First-principles data

Calculations on Cd1 Mg2 S2 Se4 Zn3 (space group P1, no. 1) with PET-OMat-S+D3(BJ) (machine-learned potential) yield a S-wave velocity of the polycrystalline material of 2.185 km/s and a Debye temperature (elastic) of 255.2 K.
With HSE06, we obtain for cadmium germanium diphosphide chalcopyrite ((001) in-plane biaxial strain of -0.5%) a V/N of 22.4 Å3/atom. Experiment gives unstrained CdGeP2 (I-42d) a volume of 22.15 Å³/atom (diffraction).